BiO6SbZn2 (space group R-3); HISS; theoretical electronic band gap: 4.2 eV
dilithium peroxide (space group P4_2/mnm), -1.6% axial strain in the [100] direction; GGA-PBEsol; theoretical electronic band gap: 3.2 eV; vs experiment: unstrained LiO (P63/mmc): optical gap = 3.0 eV (powder, 295 K, UV/Vis diffuse reflectance)
lead monotelluride (space group P6_3/mmc), +2.4% (11-20) biaxial strain, out-of-plane dimension fixed; LC-ωPBE+SOC; theoretical electronic band gap: 3.2 eV; vs experiment: unstrained PbTe (cubic, Fm-3m): band gap = 0.31 eV (298 K)
cobalt disilicide (space group P4/mmm); WC; theoretical electronic band gap: 0.0 eV
MgGa2SiN4 (space group I-42m), +3% biaxial strain in the (001) plane; HSE; theoretical electronic band gap: 3.9 eV
Nb2O5 (space group Pmmn); DD-r²SCANH; theoretical electronic band gap: 4.5 eV; vs experiment: Nb2O5 (amorphous): band gap = 3.4 eV
BeHgMgS3 (space group Imm2), -4.5% biaxial strain parallel to (001); TASK; theoretical electronic band gap: 2.6 eV
Ti2MoSi (space group P42/mmc); HSE; theoretical electronic band gap: 0.0 eV
Ti3N4 (space group C2/m), on the lattice of Hf3N4; r²SCAN0; theoretical electronic band gap: 2.3 eV; vs experiment: unstrained Ti3N4 (phase not stated): optical gap = 0.93 eV
CdCoNiPb (space group F-43m), constrained to the CdRhNiPb lattice; LAK; theoretical electronic band gap: 0.0 eV
Cl5F3Pd2 (space group Cm), -3.6% (001) biaxial strain, out-of-plane dimension fixed; GGA-PBEsol (remark: doubtful: the gap is so narrow that the bands may be crossed or inverted); theoretical electronic band gap: 0.1 eV
ZrGe2O6 (space group Cm); r²SCANh; theoretical electronic band gap: 5.3 eV